Calculated properties

ordered GaSe0.5S0.5 (space group #186), ε_[1-100] = -2%, uniaxial
functional: mBJ
electron band mass: 0.53 m₀

intermetallic Tm2Fe2CoGa9 (space group #63)
functional: DFT-PBE
heat of formation: -0.39 eV per atom

Sn2GeSiO8 (space group #6), biaxially strained by +1.5% in the (001) plane
functional: DFT-PBEsol
electron band mass: 0.22 m₀

LiAgF2 (lithium silver fluoride) (space group #166), uniaxial [1-100] strain of -3%, laterally clamped
functional: DFT-PBE
E_strained − E_unstrained: 2.798 meV atom⁻¹
uniaxial stress (tension positive): -2.473 GPa

ordered In0.5Al0.5Sb (space group #115)
functional: DFT (LDA)
bulk modulus B_0: 51 GPa

ordered Zr0.5Ti0.5C (space group #59)
functional: DFT-PBEsol
ρ_calc: 6.038 g/cm³
mean nearest-neighbor separation: 2.183 Å
lattice constant a: 3.274 Å
b: 4.821 Å
lattice constant c: 5.684 Å
average distance from the C site to its 8 nearest neighbors: 2.289 Å

BiSbSe2Te, 2D sheet
functional: DFT-r2SCAN
lowest zone-center optical phonon frequency (negative if imaginary): 44.25 cm-1

GeBi2Sb2S7 (space group #164)
functional: DFT (LDA)
m_h* (harmonic average over directions): 0.386 m₀

Ba2BiNbO6 (space group P4/mmm), at 7.5 GPa
functional: DFT (LDA)
electronic DOS in a window of about ±0.2 eV centered on the Fermi energy: 0.138 states/eV per atom

D022 NbAl3 (space group I4/mmm)
functional: revPBE
electronic DOS in a window of about ±0.2 eV centered on the Fermi energy: 0.131 states/eV per atom

LaAgKCsCl6 (space group #216)
functional: DFT-PBE
heat of formation: -1.86 eV per atom

MnCoNiSi (manganese cobalt nickel silicide) (space group #216)
functional: DFT-r2SCAN
electronic DOS in a window of about ±0.2 eV centered on the Fermi energy: 0.348 states/eV per atom
average electron speed at the Fermi level: 5.232 10⁵ m/s
spin polarization P close to the Fermi level: -7.66 %
largest local magnetic moment (spin contribution): 3.655 Bohr magnetons

Ge2AlTaO6 (space group #123)
functional: DFT-PBE
remark: without LO-TO splitting
highest phonon wavenumber at q = 0 (without LO–TO splitting): 775 cm-1

Pb2Si4CGe5 (space group #156)
functional: DFT-r2SCAN
mean atomic volume: 22.0 Å³/atom

Ti2SiGe (space group Pmmm)
functional: DFT (LDA)
electronic DOS in a window of about ±0.2 eV centered on the Fermi energy: 0.583 states/eV per atom

intermetallic FeCoPdNi (space group #47), biaxially strained by +1.5% in the (100) plane
functional: DFT-r2SCAN
remark: doubtful
average electron speed at the Fermi level: 5.111 10⁵ m/s

nitratine (NaNO3) (space group R-3c), at 8 GPa
functional: DFT-PBEsol
remark: without LO-TO splitting
highest phonon wavenumber at q = 0 (without LO–TO splitting): 1468 cm-1
experimental value: NaNO3 (R-3c): highest zone-centre phonon = 1384 cm⁻¹ (powder, film, micro-Raman)

intermetallic Tb3Co8Sn4 (space group #186)
functional: DFT-PBE
lattice constant a: 8.916 Å
lattice constant c: 7.454 Å

ordered PbSe0.25S0.75 (space group #123)
functional: rev-vdW-DF2
ρ_calc: 7.652 g/cm³
mean nearest-neighbor separation: 2.983 Å
lattice constant a: 4.251 Å
lattice constant c: 12.05 Å
average distance from the Pb site to its 3 nearest neighbors: 2.996 Å

ZrFe6Ge6 (zirconium iron germanide) (space group #191)
functional: DFT-PBEsol
mean atomic volume: 13.0 Å³/atom
experimental value: volume = 13.59 Å³/atom (diffraction)

PbSiGe2 (space group #156), uniaxial [1-100] strain of -2.4%, laterally clamped
functional: RPBE
remark: doubtful: the k-mesh, or the interpolation on it, may be too coarse
electronic DOS in a window of about ±0.2 eV centered on the Fermi energy: 0.134 states/eV per atom

Zn3S2Se (space group #156), biaxially strained by +1% in the (0001) plane
functional: DFT-PBEsol
E_strained − E_unstrained: 1.507 meV atom⁻¹
mean in-plane stress (negative in compression): 1.445 GPa

ordered MoSe0.5Te1.5, 2D sheet
functional: optB88-vdW
remark: doubtful
electron affinity: 3.82 eV

GaAl2N3 (gallium aluminum nitride) (space group #8), Cm ordered phase, 44% dissimilar pairs
functional: DFT-PBEsol
mean atomic volume: 10.8 Å³/atom